perovskite KCuF3 (I4/mcm); vdW-DF2 (remark: in its own antiferromagnetic order); magnetization M 0.00 μ_B/atom
PdIn (Pm-3m); revPBE+D3; cell length a 3.242 Å; vs experiment: a = 3.25 Å (B2)
rock-salt KF; revTPSS; calculated band gap Eg 6.44 eV; vs experiment: band gap 11.0 eV (rock-salt, approximate)
trigonal Ca(OH)2 (P-3m1); PBE; cell length a 3.620 Å; length of lattice vector c 5.002 Å; vs experiment: a = 3.593, c = 4.909 Å (portlandite (CdI2 type), 299 K, X-ray diffraction)
cubic EuB6 (europium boride) (Pm-3m); PBE+D3; isotropic modulus of rigidity 110 GPa; aggregate Young's modulus 269 GPa; Poisson's ratio (polycrystalline average) 0.219; elastic constant C11 456 GPa; elastic constant C12 10.9 GPa; elastic constant C13 10.9 GPa; vs experiment: C11 415 GPa (single crystal, 200 K, ultrasonic), C12 42 GPa (single crystal, 200 K, ultrasonic)
A15 Nb3Al; BLYP; magnetization M 0.00 μ_B/atom
orthorhombic CsCdAuS2 (cesium cadmium gold sulfide) (Cmme), at the r2SCAN+rVV10 geometry; G0W0 and the Bethe-Salpeter equation, for the lowest exciton, which may be dark or indirect (remark: estimated for the indirect exciton, with the direct one at 3.61 eV); calculated optical band gap 3.35 eV; vs experiment: CsCdAuS2 (phase not stated): band gap 3.0 eV
monoclinic Eu2O2(SO4) (C2/c); r2SCAN+D3; spin moment at the Eu site 5.97 μB; spin moment at the O site 0.15 μB
tetragonal Cs2Ag2TiS4 (cesium silver titanium sulfide) (P42/mcm), at the r2SCAN+rVV10 geometry; HSE06 with spin-orbit coupling; calculated band gap Eg 2.38 eV; vs experiment: band gap 2.44 eV (optical absorption)
cubic Ni2SiO4 (Fd-3m); RPBE; cell length a 8.201 Å; vs experiment: a = 8.044 Å (spinel, single crystal, single-crystal X-ray diffraction)
wurtzite-stannite Cu2ZnSiS4; vdW-DF-cx; cell length a 7.296 Å; b-axis lattice constant 6.384 Å; length of lattice vector c 6.110 Å; vs experiment: a = 7.437, b = 6.4, c = 6.139 Å (296 K, diffraction, on the paper's own axes)
hexagonal K3SmGa3B12S12I (P6322); revPBE; volume per atom 22.3 Å³/atom; vs experiment: volume 21.05 Å³/atom (293 K, diffraction)
1T-PdTe2; vdW-DF2; cell length a 4.231 Å; length of lattice vector c 5.606 Å; vs experiment: a = 4.037, c = 5.132 Å (merenskyite)
NaI (Fm-3m); r2SCAN; elastic constant C33 35.6 GPa; elastic constant C44 8.1 GPa; elastic constant C66 8.1 GPa; vs experiment: C44 7.37 GPa (single crystal, 293 K, ultrasonic)
tetragonal Li2PbGeS4 (I-42m), geometry: r2SCAN; B3LYP; calculated band gap Eg 3.45 eV; vs experiment: band gap 2.41 eV (tetragonal)
orthorhombic BaFe2Se3 (barium iron selenide) (Pnma); r2SCAN0; calculated smallest direct band-gap energy Eg,dir 2.22 eV; vs experiment: band gap 0.25 eV (single crystal, 300 K, optical conductivity onset from reflectivity)
orthorhombic BaHgS2 (barium mercury sulfide) (Pmc21), at the r2SCAN+rVV10 geometry; LC-ωPBE; calculated smallest direct band-gap energy Eg,dir 6.64 eV
1T-NiTe2 (P-3m1); HSEsol; volume per atom 21.9 Å³/atom; vs experiment: volume 22.94 Å³/atom (diffraction)
orthorhombic Mg10Si3O14(OH)4 (Pnn2); PBE+D3; isotropic modulus of rigidity 93.5 GPa; aggregate Young's modulus 231 GPa; Poisson's ratio (polycrystalline average) 0.234; elastic constant C11 268 GPa; elastic constant C12 67.5 GPa; elastic constant C13 90.7 GPa; vs experiment: Mg10Si3O14(OH)4 (superhydrous B, Pnnm): shear modulus 96.99 GPa (Hill average of single-crystal elastic constants), Poisson's ratio 0.24 (Hill average of single-crystal elastic constants)
tetragonal LiOH (P4/nmm); r2SCAN+D4; enthalpy of formation -1.66 eV atom⁻¹; vs experiment: formation enthalpy -487.2 kJ/mol (tetragonal, 298 K)
cubic Ca3Fe2Si3O12 (Ia-3d); r2SCAN+D4; isotropic modulus of rigidity 88.3 GPa; aggregate Young's modulus 223 GPa; Poisson's ratio (polycrystalline average) 0.263; elastic constant C11 287 GPa; elastic constant C12 92.2 GPa; elastic constant C13 92.2 GPa; vs experiment: shear modulus 90 GPa (andradite garnet), C11 289 GPa (andradite, garnet, single crystal, 298 K, 96 mol% andradite), C12 92 GPa (andradite, garnet, single crystal, 298 K, 96 mol% andradite)
α-BeH2 (Ibam); optB88-vdW; cell length a 4.115 Å; b-axis lattice constant 9.015 Å; length of lattice vector c 7.643 Å; vs experiment: a = 4.16, b = 9.082, c = 7.707 Å (diffraction, on the paper's own axes)
bcc Li; vdW-DF3-opt2; cell length a 3.417 Å; vs experiment: a = 3.51 Å (bcc, 298 K)
rock-salt CaO; HSE06; calculated band gap Eg 5.31 eV; vs experiment: band gap 7.0 eV
tetragonal Na2ZnGe2Se6 (I4/mcm), at the r2SCAN+rVV10 geometry; an optimally tuned hybrid with spin-orbit coupling; calculated smallest direct band-gap energy Eg,dir 3.06 eV
Re2O7 (P212121); HSE06+D3 (remark: D3 may have made this false); cell length a 5.412 Å; b-axis lattice constant 12.480 Å; length of lattice vector c 15.199 Å; vs experiment: a = 5.448, b = 12.508, c = 15.196 Å (diffraction, on the paper's own axes)
löllingite-type RuAs2, geometry: r2SCAN; DD-r2SCANH with spin-orbit coupling; calculated band gap Eg 0.80 eV; vs experiment: optical gap 0.8 eV (powder, 295 K, approximate, diffuse reflectance)
tetragonal TbB4 (terbium boride) (P4/mbm); HSE06+D3; volume per atom 9.8 Å³/atom; vs experiment: volume 10.25 Å³/atom (diffraction)
rock-salt KCl (Fm-3m); HSEsol; isotropic modulus of rigidity 10.4 GPa; aggregate Young's modulus 26.3 GPa; Poisson's ratio (polycrystalline average) 0.269; elastic constant C11 44.6 GPa; elastic constant C12 6.2 GPa; elastic constant C13 6.2 GPa; vs experiment: shear modulus 9.51 GPa (NaCl structure, polycrystal, 298 K, Voigt-Reuss-Hill average of single-crystal constants, from single-crystal elastic constants), Young's modulus 24 GPa (single crystal, 298 K, forged), Poisson's ratio 0.276 (rock salt, single crystal, 297 K, Hill average of single-crystal elastic constants, resonance), C11 40.95 GPa (sylvite, single crystal, 298 K), C12 6.9 GPa (295 K)
claudetite I (As2O3), at the r2SCAN+rVV10 geometry; r2SCAN0; calculated smallest direct band-gap energy Eg,dir 6.22 eV; vs experiment: band gap 4.0 eV (monoclinic)
wolframite-type InTaO4; r2SCAN+D4; volume per atom 12.0 Å³/atom; vs experiment: volume 11.98 Å³/atom (diffraction)
half-Heusler HfPdSn (F-43m); PBE0; cell length a 6.318 Å; vs experiment: a = 6.299 Å (diffraction)